Computed values

Within mBEEF, Ba3Bi2O7 [I4/mmm, No. 139] is found to have a density of states within about 0.4 eV of the Fermi energy of 0.132 states/eV per atom.

Within mBEEF, Ti2Pt8Zn3InGa2 [I4/mmm, No. 139] is found to have a density of states within about 0.4 eV of the Fermi energy of 0.323 states/eV per atom.

ordered NbAs0.5P0.5 [Cm, No. 8] (+1.5% [001] uniaxial strain) was studied in AM05, where its density of states within about 0.4 eV of the Fermi energy equals 0.291 states/eV per atom.

Within LDA, HfZr3Pb2As2 [P-6m2] is found to have a density of states within about 0.4 eV of the Fermi energy of 0.687 states/eV per atom.

Within r²SCAN, Ta3SnO8 [P2, No. 3] is found to have a density of states within about 0.4 eV of the Fermi energy of 0.373 states/eV per atom.

Within SOGGA, MgFeCl6 [R-3, No. 148] (spin polarization neglected) is found to have a density of states within about 0.4 eV of the Fermi energy of 0.877 states/eV per atom.

Within LDA+SOC, Al2W2O7 [C2/m, No. 12] is found to have a density of states within about 0.4 eV of the Fermi energy of 0.272 states/eV per atom.

Within HSE06, Ti2TaMoC3 [P1] is found to have a density of states within about 0.4 eV of the Fermi energy of 0.294 states/eV per atom.

UCo2Ni2In [Pm, No. 6] was studied in r2SCAN+rVV10, where its density of states within about 0.4 eV of the Fermi energy equals 0.995 states/eV per atom and its total-energy difference E − E(ordered Imm2) equals -2.742 meV/atom.

Within MGGAC, TiVO4 [I41md] (+2% uniaxial strain along [100]) is found to have a density of states within about 0.4 eV of the Fermi energy of 0.178 states/eV per atom, a spin polarization near E_F of 99.91 % and a max. atomic spin moment m_s of 1.146 μB.

Bi2O5 [C2/c, No. 15] was studied in PBEsol, where its density of states within about 0.4 eV of the Fermi energy equals 0.550 states/eV per atom.

MgAg2SiTeSe3 [Cc] was studied in vdW-DF-C09, where its density of states within about 0.4 eV of the Fermi energy equals 0.376 states/eV per atom.

Ni2AuCuIn8 [P422, No. 89] was studied in HSE12+SOC, where its density of states within about 0.4 eV of the Fermi energy equals 0.345 states/eV per atom.

Within HSE06, CrAu2 [I4/mmm, No. 139] (+2.4% [001] uniaxial strain) is found to have a density of states within about 0.4 eV of the Fermi energy of 0.269 states/eV per atom and a max. atomic spin moment m_s of 3.925 μB.

MgNi2Ga [Fm-3m] was studied in r2SCAN+rVV10, where its density of states within about 0.4 eV of the Fermi energy equals 0.562 states/eV per atom.

Within WC, Ru2PO5 [I41/amd, No. 141] (in the Fe2PO5 lattice) is found to have a density of states within about 0.4 eV of the Fermi energy of 0.185 states/eV per atom.

Within PBEsol, Hf2Nb2WC5 [R3m, No. 160] is found to have a density of states within about 0.4 eV of the Fermi energy of 0.292 states/eV per atom.

Hf4AlC3 [P63/mmc, No. 194] (biaxially strained by -1% in the (11-20) plane) was studied in r²SCAN, where its density of states within about 0.4 eV of the Fermi energy equals 0.205 states/eV per atom, its energy relative to the unstrained structure equals 3.814 meV/atom and its average in-plane stress (σ_xx + σ_yy)/2 (tensile > 0) equals -4.258 GPa.

Within BLYP, B13C2 [R-3m, No. 166] is found to have a density of states within about 0.4 eV of the Fermi energy of 0.236 states/eV per atom.

Within PBEsol, ordered In0.25Al0.75As [Pmmm, No. 47] is found to have a density of states within about 0.4 eV of the Fermi energy of 0.428 states/eV per atom and a total-energy difference E − E(ordered I4/mmm) of -9.910 meV/atom.

Within SCAN, CuTlSeS [P-4, No. 81] is found to have a density of states within about 0.4 eV of the Fermi energy of 0.171 states/eV per atom.

LaY2O4 [Cmcm, No. 63] was studied in r2SCAN+SOC (remark: doubtful: the average over energy may be far from the value at the Fermi level itself, and can even change the other way), where its density of states within about 0.4 eV of the Fermi energy equals 0.217 states/eV per atom.

Within PBEsol, Ca2FeO3Cl [P4/nmm] (+2% biaxial strain in the (001) plane, other dimensions held) is found to have a density of states within about 0.4 eV of the Fermi energy of 0.384 states/eV per atom, a spin polarization near E_F of -69.29 %, a max. atomic spin moment m_s of 3.433 μB, an energy relative to the unstrained structure of 7.533 meV/atom and an average in-plane stress (σ_xx + σ_yy)/2 (tensile > 0) of 4.678 GPa. Experimentally, unstrained Ca2FeO3Cl (P4/nmm) has an ordered moment of 3.89 μB (for Fe, 4 K, neutron powder diffraction).

WFeB2 [Pnma, No. 62] (+2% uniaxial deformation along [001], cell otherwise fixed) was studied in r²SCAN, where its density of states within about 0.4 eV of the Fermi energy equals 0.454 states/eV per atom, its energy relative to the unstrained structure equals 4.805 meV/atom and its σ (uniaxial, tension positive) equals 8.162 GPa.